Calculated properties

With DFT (PBEsol), we obtain for TiSi2O6 in C222 (-0.75% biaxial strain in the (001) plane) a cell length a of 5.117 Å, a b lattice parameter of 9.363 Å, a c of 5.880 Å, a density of 2.358 g/cm3, a mean distance to the closest neighbouring atom of 1.641 Å and a smallest first-neighbour distance of titanium of 1.799 Å. With DFT (PBEsol), we obtain for ScInGa2O6 in R3 (R3 order with 100% unlike pairs) a cell length a of 5.221 Å, a c of 13.79 Å, a density of 6.050 g/cm3 and a mean distance to the closest neighbouring atom of 1.970 Å. With DFT (r2SCAN), we obtain for Si4GeCSn2 in Cm a cell length a of 14.47 Å, a b lattice parameter of 3.868 Å, a c of 6.715 Å, a density of 4.328 g/cm3, a mean distance to the closest neighbouring atom of 2.206 Å and a ∠(a, c) of the conventional cell of 117.5 degrees. Calculations on Ti3W3Ru7 in R3m (+1.2% biaxial strain in the (0001) plane) with DFT (PBEsol) yield a cell length a of 5.075 Å, a c of 26.17 Å, a density of 11.97 g/cm3, a mean distance to the closest neighbouring atom of 2.578 Å, a smallest first-neighbour distance of tungsten of 2.638 Å and a longest center-to-vertex distance in the W coordination polyhedron of 3.205 Å. With PBE+D3(BJ), we obtain for TiSn2PtS8 in P2/m (-0.75% uniaxial strain along [100]) a cell length a of 6.219 Å, a b lattice parameter of 3.579 Å, a c of 10.86 Å, a density of 5.060 g/cm3, a mean distance to the closest neighbouring atom of 2.448 Å and a smallest first-neighbour distance of platinum of 2.397 Å. With DFT (r2SCAN), we obtain for tetragonal chalcocite (Cu2S) (-0.5% uniaxial strain along [110]) a cell length a of 4.054 Å, a c of 10.62 Å, a density of 6.058 g/cm3, a mean distance to the closest neighbouring atom of 2.272 Å, a smallest first-neighbour distance of copper of 2.271 Å and a longest center-to-vertex distance in the Cu coordination polyhedron of 2.743 Å. Experimentally, Cu2S (tetragonal, P41212) has a density of 5.93 g/cm³ (quenched high-pressure form, specific gravity). Experimentally, unstrained Cu2S (P43212) has a = 3.996, c = 11.287 Å (diffraction). Calculations on Bi3InS3Se3 in R3m with PBE+D3(BJ) yield a cell length a of 4.035 Å, a c of 55.35 Å, a density of 6.862 g/cm3 and a mean distance to the closest neighbouring atom of 2.788 Å. With DFT (PBE), we obtain for In2Ga3As5 in R3m (+2% biaxial strain in the (0001) plane) a cell length a of 4.277 Å, a c of 50.95 Å, a density of 5.020 g/cm3, a mean distance to the closest neighbouring atom of 2.548 Å, a smallest first-neighbour distance of indium of 2.643 Å and a longest center-to-vertex distance in the In coordination polyhedron of 2.678 Å. With DFT (LDA), we obtain for B2 IrAl a cell length a of 2.978 Å, a density of 13.78 g/cm3, a mean distance to the closest neighbouring atom of 2.579 Å, a smallest first-neighbour distance of iridium of 2.579 Å and a longest center-to-vertex distance in the Ir coordination polyhedron of 2.579 Å. When IrAl (Pm-3m) is measured, a = 2.987 Å (B2, Ir-rich, nominal 49 at.% Al, powder metallurgy alloy, XRD) and the density is 13.709 g/cm³ (X-ray). Calculations on C15 TaV2 in Fd-3m with DFT (PBE) yield a cell length a of 7.142 Å, a density of 10.31 g/cm3, a mean distance to the closest neighbouring atom of 2.670 Å, a smallest first-neighbour distance of tantalum of 2.961 Å and a longest center-to-vertex distance in the Ta coordination polyhedron of 3.092 Å. In experiments on it, a = 7.16 Å (diffraction). Calculations on MnCrGa2 in Fm-3m with DFT (LDA) yield a cell length a of 5.823 Å, a density of 8.287 g/cm3 and a mean distance to the closest neighbouring atom of 2.522 Å. Calculations on Bi2V2O7 in Fd-3m with PBE+U yield a cell length a of 10.35 Å.